DFT results

Q: What does r²SCAN give for Ca3Zn9Al2 (space group Immm, no. 71)?
A: The real part of the dielectric constant at a wavelength of 633 nm is -14 and the absorptive part ε_2 of the complex permittivity for 633 nm light is 22.

Q: What does r²SCAN give for TbNi12B6 (space group R-3m, no. 166)?
A: The L* (CIELAB colour) is 79, the CIELAB red-green coordinate a* is 0.00, the b* coordinate in CIELAB colour space is 7 and the CIELAB chroma C* is 7.

Q: What does r²SCAN give for RhPtZnIn (space group Pmmm)?
A: The average atomic basin volume of rhodium from Bader analysis is 17.1 Å³, the average atomic basin volume of platinum from Bader analysis is 19.6 Å³, the average atomic basin volume of zinc from Bader analysis is 11.2 Å³ and the average atomic basin volume of indium from Bader analysis is 13.8 Å³.

Q: What does r²SCAN+U give for FeCO3 (space group C2/c, no. 15)?
A: The volume is 9.8 Å³/atom.
Experimentally, FeCO3 (R-3c) has a volume of 9.76 Å³/atom (diffraction).

Q: What does HSE give for Ba2Ti3Ir4O18 (space group P21/c, no. 14)?
A: The magnitude of the largest Ir magnetic moment within atomic spheres is 0.69 μ_B and the magnitude of the largest O magnetic moment within atomic spheres is 0.15 μ_B.

Q: What does r²SCAN give for rock-salt GeS (space group Fm-3m)?
A: The n(Ge 4s) per atom summed over filled states is 1.9, the barycentre of the filled part of the Ge 4s band referenced to the Fermi energy is -7.71 eV, the n(Ge 4p) per atom summed over filled states is 1.8, the n(S 3p) per atom summed over filled states is 4.5 and the barycentre of the filled part of the S 3p band referenced to the Fermi energy is -4.50 eV.

Q: What does r²SCAN give for NdNi2Sn2 (space group I4/mmm, no. 139)?
A: The average atomic basin volume of neodymium from Bader analysis is 21.3 Å³, the average atomic basin volume of nickel from Bader analysis is 16.2 Å³ and the average atomic basin volume of tin from Bader analysis is 23.7 Å³.

Task: estimate the r²SCAN result for Zr4Ni2S (space group C2/m, no. 12).
Answer: d_NN(Ni–Ni) 2.45 Å and closest Zr–S contact distance 2.51 Å

Task: estimate the r²SCAN result for CoNi2 (space group Cmcm, no. 63).
Answer: plasma energy ħω_p 6.77 eV, √⟨v_F²⟩ 4.63 ×10⁵ m/s, electrical resistivity times electron MFP 6.90 ×10⁻¹⁶ Ω m², lowest plasma frequency ω_p 6.65 eV, largest principal value of ω_p 6.83 eV and ρ_0λ along the best axis 6.45 ×10⁻¹⁶ Ω m²

Q: What does r²SCAN+rVV10 give for TlAgScBr6 (space group C2, no. 5)?
A: The effective mass of holes in a direction inclined at 8° to [101] is 1.2 m_e, the effective mass of holes in a direction inclined at 4° to [10−1] is 3.4 m_e and the effective mass of holes in the b direction is 4.1 m_e.

Task: estimate the r²SCAN+U result for Co3V(PO4)4 (space group Pm).
Answer: stiffness coefficient c11 140 GPa, stiffness coefficient c12 10.6 GPa, stiffness coefficient c13 59.5 GPa, stiffness coefficient c22 146 GPa, stiffness coefficient c23 8.5 GPa and stiffness coefficient c33 169 GPa

Task: estimate the r²SCAN result for CrVS3 (space group P21/m).
Answer: stiffness coefficient c46 14.7 GPa

Task: estimate the r²SCAN result for PdAgAuBi (space group F-43m).
Answer: optical reflectivity R at 450 nm 58 %, optical reflectivity R at 550 nm 65 %, optical reflectivity R at 633 nm 63 % and optical reflectivity R at 650 nm 61 %

Q: What does r²SCAN give for Mg3Au4Zn2 (space group C2/m, no. 12)?
A: The optical reflectivity R at 450 nm is 71 %, the optical reflectivity R at 550 nm is 78 %, the optical reflectivity R at 633 nm is 79 % and the optical reflectivity R at 650 nm is 79 %.

Task: estimate the r²SCAN+U result for TTB-type K2CeNb5O15.
Answer: m_e* 1.10 m_e

Task: estimate the r²SCAN result for Tl3Hg2ZnF9 (space group P-3m1, no. 164).
Answer: m_e* 1.30 m_e